{"formula": "Cs2ZnBr4", "sg": "Pnma", "xc": "r2SCAN", "directionally averaged hole effective mass (harmonic mean) [m₀]": 1.102}
{"formula": "Pb3CdO4", "case": "ultrathin sheet", "xc": "PBEsol", "electron effective mass m* [m₀]": 0.68}
{"formula": "Ruddlesden-Popper Zr2Ba3S7", "sg": "I4/mmm, No. 139", "xc": "r2SCAN+D3(BJ)-ATM", "directionally averaged hole effective mass (harmonic mean) [m₀]": 0.816}
{"formula": "PbZrO3", "sg": "Pm-3m", "case": "on the lattice of PbTiO3", "xc": "GLLB-SC", "computed band gap [eV]": 4.39}
{"formula": "GePb2O6", "sg": "C2, No. 5", "xc": "PBE", "⟨d⟩ from the Pb site to its 4 NNs [Å]": 2.174}
{"formula": "MoSeTe", "sg": "P3m1, No. 156", "xc": "HSE06@PBE", "remark": "doubtful: the step to a band edge, which was taken from another method's bands, may not hold here", "computed lowest direct band-gap energy E_dir [eV]": 0.819}
{"formula": "Sb3AlAs4", "sg": "Pmm2, No. 25", "xc": "PBE", "average volume per atom [Å^3/atom]": 25.2}
{"formula": "TaPb2LaO6", "sg": "C2/m, No. 12", "case": "under biaxial strain of -1.2% in the (001) plane", "xc": "PBEsol", "average volume per atom [Å^3/atom]": 15.2}
{"formula": "HgCdSe2", "sg": "P3m1, No. 156", "case": "under biaxial strain of -1.5% in the (11-20) plane", "xc": "PBE+D3", "average volume per atom [Å^3/atom]": 29.0}
{"formula": "WS2", "case": "sheet, +2% biaxial strain in its plane", "xc": "rSCAN", "strain energy [meV per atom]": 13.08, "average in-plane stress (tensile positive) [N/m]": 3.550}
{"formula": "W2VNbGe4Si4", "sg": "Pmmm, No. 47", "case": "applied [010]–[100] shear of +2.25%", "xc": "PET-OMat-S (machine-learned potential)", "strain energy [meV per atom]": 1.670, "τ [GPa]": 1.599}
{"formula": "nickel(II) chloride", "sg": "C2/m, No. 12", "xc": "rVV10", "remark": "not the ground state", "highest Γ-point phonon frequency of the simulation cell [cm-1]": 259.7, "maximum local spin moment [μB]": 1.480, "lab value": "NiCl2 (R-3m): ordered moment = 2.11 μB (for Ni)"}